First-principles data

monoclinic Cu2GeSe3 (copper germanium selenide) in Cm, No. 8
functional: SevenNet-l3i5 (machine-learned potential)
cell volume per atom: 22.4 Å3/atom
experiment: Cu2GeSe3 (Cc): volume = 21.48 Å³/atom (293 K, diffraction)

rhombohedral InCuAg2Au in R3m, No. 160
functional: DFT (PBEsol)
cell volume per atom: 16.9 Å3/atom

rock salt hafnium mononitride in Fm-3m, No. 225
functional: RPBE
cell volume per atom: 11.9 Å3/atom
experiment: volume = 11.53 Å³/atom (diffraction)

double perovskite cesium silver indium bromide in Fm-3m, No. 225
functional: r2SCAN meta-GGA
cell volume per atom: 33.9 Å3/atom

orthorhombic ZrO2 (zirconium oxide) in Pbcn, No. 60
functional: rigid-ion Morse (force field)
cell volume per atom: 12.7 Å3/atom
experiment: ZrO2 (P21/c): volume = 11.88 Å³/atom (diffraction)

orthorhombic ordered Sr0.5Ca0.5RuO3 in Imm2, No. 44, [100] axis strained uniaxially by +0.75%
functional: DFT (PBEsol)
cell volume per atom: 11.6 Å3/atom

monoclinic LiAu (lithium auride) in P2/m, No. 10
functional: PET-MAD-S 1.6 (machine-learned potential)
cell volume per atom: 15.7 Å3/atom

anti-Ruddlesden-Popper Ca4P2O, +2.25% biaxial strain parallel to (110)
functional: rev-vdW-DF2
cell volume per atom: 22.4 Å3/atom

cinnabar HgTe in P3121
functional: DFT-LDA
cell volume per atom: 28.6 Å3/atom
experiment: HgTe (F-43m): volume = 33.85 Å³/atom (diffraction)

orthorhombic Cu2CoSnS4 (CCoTS) in Fmm2, No. 42, [001] axis strained uniaxially by +3%
functional: DFT (PBEsol)
cell volume per atom: 18.8 Å3/atom
experiment: unstrained Cu2CoSnS4 (I-42m): volume = 19.63 Å³/atom (diffraction)

monoclinic GeSi11 in Cm, No. 8, +1.2% biaxial strain parallel to (001)
functional: Tersoff (force field)
cell volume per atom: 20.5 Å3/atom

macedonite (lead titanium oxide), +1% biaxial strain parallel to (001)
functional: DFT (PBE)
remark: doubtful: it relaxed to a cell whose proportions differ from the given one's by over 8%
cell volume per atom: 14.0 Å3/atom
experiment: unstrained PbTiO3 (P4mm): volume = 12.66 Å³/atom (90 K, diffraction)